Calculated properties

revPBE run on YInO₃ in P3m1, on the lattice of LaYO3 finished: calculated bandgap = 0.7 eV [observed: unstrained YInO3 (P63cm): band gap 3.8 eV (powder, diffuse reflectance edge)]
PW91 run on NaSbSeTe, nanosheet, +2.4% uniaxial strain along a shortest lattice vector finished: calculated bandgap = 0.4 eV